## SrCaCo4Ga4 (P2/c), 2 + 2 superlattice
PBEsol results
average volume per atom: 17.2 Å³ per atom

## CaLiGa3 (No. 119)
HSE06 results
electronic density of states near the Fermi level (within about 0.4 eV): 0.295 states/eV per atom

## ordered Mg2.5Cd2.5Y (No. 47), superlattice period 1 + 1
r²SCAN+rVV10 results
remark: doubtful: it includes the strain energy of another functional's geometry
heat of formation: -0.18 eV per atom

## SrPt2Ge (No. 166)
AM05 results
electronic density of states near the Fermi level (within about 0.4 eV): 0.436 states/eV per atom

## BaSrMgZnSi2 (No. 25), superlattice period 1 + 1
PBEsol results
remark: doubtful
RI at 589 nm: 4.255

## L12 TiPt3 (Pm-3m)
LDA results
remark: doubtful: it includes the strain energy of another functional's geometry
heat of formation: -0.86 eV per atom

## Fe2Co4ZnSi (No. 123), superlattice period 1 + 1
WC results
electronic density of states near the Fermi level (within about 0.4 eV): 0.522 states/eV per atom
near-EF spin polarization: -15.04 %
largest atomic spin magnetic moment: 2.747 μ_B

## K2CeI5Br (Cm)
r2SCAN results
remark: doubtful
hole eff. mass (directional harmonic avg.): 1.327 m₀

## LiCoIrSi (P3m1), 3 + 3 superlattice
PBEsol results
average volume per atom: 11.0 Å³ per atom

## Ta2Nb2Mn3Fe (No. 25), superlattice period 2 + 2
SCAN+rVV10 results
total magnetic moment per atom: 0.14 μB per atom

## VSnO4 (No. 113), superlattice period 2 + 2
AM05 results
largest atomic spin magnetic moment: 0.977 μ_B

## Hf2TaNbCr8 (No. 115), superlattice period 2 + 2
r2SCAN results
electronic density of states near the Fermi level (within about 0.4 eV): 0.637 states/eV per atom

## TiSnS4 (Imma), 1 + 1 superlattice
TPSSh results
computed energy gap: 0.63 eV

## CdRu2P (Cmcm)
BEEF-vdW results
computed energy gap: 0.00 eV

## Mn2CoNiSi2 (No. 26), superlattice period 1 + 1
PBEsol+DMFT results
max. long-lived d moment (PM state): 2.494 μ_B
highest instantaneous on-site magnetic moment of the d electrons: 2.919 μ_B

## YbPtPb2 (P4/mmm)
rVV10+SOC results
average volume per atom: 24.6 Å³ per atom

## Ni4BC (P-3m1), 2 + 2 superlattice
PBEsol results
average volume per atom: 9.0 Å³ per atom

## YBiIn2O6 (No. 187), superlattice period 2 + 2
PBEsol results
heat of formation: -1.99 eV per atom

## TaNbZn4Tl2 (No. 123), superlattice period 1 + 1
revTPSS results
remark: doubtful: the k-mesh, or the interpolation on it, may be too coarse
reflectance (589 nm): 53.27 %
RI at 589 nm: 4.109
extinction coefficient k at 589 nm: 3.011

## MnCo2Ge (Fm-3m)
MGGAC results
computed energy gap: 0.00 eV
experimental value: band gap 0 eV (L21 Heusler, metallic, no gap)

## Ag2AlFeCl6I2 (No. 1), superlattice period 1 + 1
mTASK results
total magnetic moment per atom: 0.42 μB per atom

## La2Lu2SiGeO (No. 107), superlattice period 1 + 1
HSE12s results
computed energy gap: 0.00 eV

## MgCdAt4 (I-4), 1 + 1 superlattice
r2SCAN results
hole eff. mass (directional harmonic avg.): 0.668 m₀

## Cu3Ag3Al2 (No. 11), superlattice period 2 + 2
HSE06 results
average volume per atom: 14.8 Å³ per atom

## Mg4ZnHgAs4 (No. 156), superlattice period 2 + 2
HSE06 results
median energy of optical excitations: 3.985 eV

## Po2Bi2S, 2D sheet, parallel-stacked bilayer, Po on top of Po
HSE06+D3 results
computed lowest direct band-gap energy E_dir: 1.104 eV
adhesion energy between the two layers: 0.189 J m⁻²

## ZrSnSe2S2 (P-4), 2 + 2 superlattice
PBEsol results
electron band mass: 0.67 m₀

## Pt6AgAu (P4/mmm), 1 + 1 superlattice
PBEsol results
heat of formation: 0.04 eV per atom

## CaNi2GeSi (P4/nmm)
HISS results
average volume per atom: 15.3 Å³ per atom

## Mg2YLuAu4Zn4 (No. 10), superlattice period 1 + 1
PBEsol results
heat of formation: -0.56 eV per atom

## ordered Si0.5Ge0.5S2 (No. 7), superlattice period 2 + 2
HSEsol results
computed energy gap: 3.75 eV

## NaCl-type KBr
PBEsol+SOC results
computed energy gap: 4.17 eV
experimental value: band gap 7.5 eV (NaCl structure, approximate value)